Simulation summary

LaNiBi (F-43m), strained +2.4% in shear between [001] and [110]
functional: DFT-PBEsol
lowest optical phonon at the zone centre (negative if imaginary): 112.3 cm⁻¹

strontium pyroantimonate (Sr₂Sb₂O₇) (Imma)
functional: hybrid DFT (HSE06)
lowest optical phonon at the zone centre (negative if imaginary): 57.14 cm⁻¹

MnFe₃ (P6₃/mmc)
functional: SevenNet-l3i5 (machine-learned potential)
lowest optical phonon at the zone centre (negative if imaginary): 123.2 cm⁻¹

CdRuNiPb (F-43m)
functional: DFT (r2SCAN)
lowest optical phonon at the zone centre (negative if imaginary): 108.9 cm⁻¹

C40 moly disilicide, strained +5.4% in shear between [1-100] and [0001]
functional: PET-OMAD-S (machine-learned potential)
lowest optical phonon at the zone centre (negative if imaginary): 184.8 cm⁻¹

AuAg2 (C2/m)
functional: CHGNet 0.3.0 (machine-learned potential)
lowest optical phonon at the zone centre (negative if imaginary): 42.00 cm⁻¹

CdSnTeO₆ (P312), using the CdGeTeO₆ cell parameters
functional: hybrid DFT (HSE06)
lowest optical phonon at the zone centre (negative if imaginary): 106.4 cm⁻¹

cadmium monoxide (CdO) (I4/m)
functional: PBEsol+D3
lowest optical phonon at the zone centre (negative if imaginary): 29.63 cm⁻¹

Li₄CuNBrCl (Imm2), +0.5% (010) biaxial strain
functional: DFT (r2SCAN)
lowest optical phonon at the zone centre (negative if imaginary): 87.80 cm⁻¹
mean electronic relative permittivity: 4.032
long-wavelength refractive index (mean over directions): 2.008

aluminium monosulfide (AlS) (R-3m)
functional: r²SCAN+D3(BJ)
lowest optical phonon at the zone centre (negative if imaginary): 92.89 cm⁻¹
mean lattice thermal conductivity at 300 K: 30.68 W/(m K)
lattice thermal conductivity across the c axis at 300 K: 44.60 W/(m K)
mean lattice thermal conductivity at 300 K with a single isotope of each element: 31.16 W/(m K)

ZrNbAl₄ (F-43m)
functional: DFT-PBEsol
lowest optical phonon at the zone centre (negative if imaginary): 142.2 cm⁻¹
electron-phonon coupling constant λ: 0.286
electrons' mean free path at 300 K: 8.436 nm

Ga₄Al₃PAs₆ (R3m), -1.5% [0001] uniaxial strain
functional: DFT-PBEsol
lowest optical phonon at the zone centre (negative if imaginary): 36.08 cm⁻¹

Mg₂Zr₂Cd (I4/mmm)
functional: hybrid DFT (HSE06)
lowest optical phonon at the zone centre (negative if imaginary): 96.28 cm⁻¹

PdNiAuIn (Pmmm)
functional: DFT (r2SCAN)
lowest optical phonon at the zone centre (negative if imaginary): 85.84 cm⁻¹

TaCoCuAl (Pmm2)
functional: DFT-PBEsol
lowest optical phonon at the zone centre (negative if imaginary): 88.59 cm⁻¹

β-trisilicon tetranitride, strained +2.25% in shear between [0001] and [1-100]
functional: DFT (r2SCAN)
lowest optical phonon at the zone centre (negative if imaginary): 185.1 cm⁻¹
mean electronic relative permittivity: 4.007
long-wavelength refractive index (mean over directions): 2.002
experimental value: unstrained Si3N4 (P63/m): electronic permittivity = 4; unstrained Si3N4 (β, P63/m): refractive index = 2.02 (single crystal, at 589 nm, in the basal plane, immersion)

Ni₄GaGe₃ (Im-3m)
functional: hybrid DFT (HSE06)
lowest optical phonon at the zone centre (negative if imaginary): 61.53 cm⁻¹

Ta3Mo5 (P-4m2)
functional: DFT-PBEsol
lowest optical phonon at the zone centre (negative if imaginary): 122.2 cm⁻¹
resistivity from phonons at 300 K (in the basal plane): 5.570 μΩ cm
resistivity from phonons at 300 K (along c): 5.395 μΩ cm
electron-phonon coupling constant λ: 0.269
electrons' mean free path at 300 K: 15.42 nm

AgSnGaF6 (P312), -2% biaxial strain in the (11-20) plane
functional: DFT (r2SCAN)
lowest optical phonon at the zone centre (negative if imaginary): -53.69 cm⁻¹
mean electronic relative permittivity: 2.903
long-wavelength refractive index (mean over directions): 1.704

CsRb2LiF4 (Imm2)
functional: hybrid DFT (HSE06)
lowest optical phonon at the zone centre (negative if imaginary): 34.46 cm⁻¹

CaZrHf2O7 (C2)
functional: DFT (r2SCAN)
lowest optical phonon at the zone centre (negative if imaginary): 47.74 cm⁻¹

KIrS₂ (R3m), -1.5% [0001] uniaxial strain
functional: DFT (LDA)
lowest optical phonon at the zone centre (negative if imaginary): 124.2 cm⁻¹

Ta₄W (R-3m), using the V₄W cell parameters
functional: DFT (r2SCAN)
lowest optical phonon at the zone centre (negative if imaginary): 166.9 cm⁻¹

BaMg₃O₄ (Cmmm)
functional: rigid-ion Morse (force field)
lowest optical phonon at the zone centre (negative if imaginary): -158.4 cm⁻¹

ZrHf2S2Se4 (P3m1), on the lattice of ZrPt2S2Se4
functional: r²SCAN+D3(BJ)
lowest optical phonon at the zone centre (negative if imaginary): 35.44 cm⁻¹

InAl3AsBi3 (Amm2)
functional: PET-OMat-S (machine-learned potential)
lowest optical phonon at the zone centre (negative if imaginary): 29.25 cm⁻¹

Sc₃Al₂AgSe₈ (R3m)
functional: hybrid DFT (HSE06)
lowest optical phonon at the zone centre (negative if imaginary): 49.60 cm⁻¹

In₄NAs₂Sb (P3m1)
functional: PET-MAD-S 1.6 (machine-learned potential)
lowest optical phonon at the zone centre (negative if imaginary): 31.46 cm⁻¹

CaCuO₂ (P4/mmm), +1% (100) biaxial strain
functional: PET-OMAD-S (machine-learned potential)
lowest optical phonon at the zone centre (negative if imaginary): 116.2 cm⁻¹

LuTaSe₄ (P2/c)
functional: DFT-PBEsol
lowest optical phonon at the zone centre (negative if imaginary): 38.63 cm⁻¹

CsInTe₂ (I-4m2)
functional: DFT (r2SCAN)
lowest optical phonon at the zone centre (negative if imaginary): 46.91 cm⁻¹
mean lattice thermal conductivity at 300 K: 1.377 W/(m K)
lattice thermal conductivity across the c axis at 300 K: 1.662 W/(m K)
lattice thermal conductivity along the c axis at 300 K: 0.808 W/(m K)
mean lattice thermal conductivity at 300 K with a single isotope of each element: 1.389 W/(m K)

Hf₂GaSb₃ (P-4m2)
functional: HISS
lowest optical phonon at the zone centre (negative if imaginary): 80.01 cm⁻¹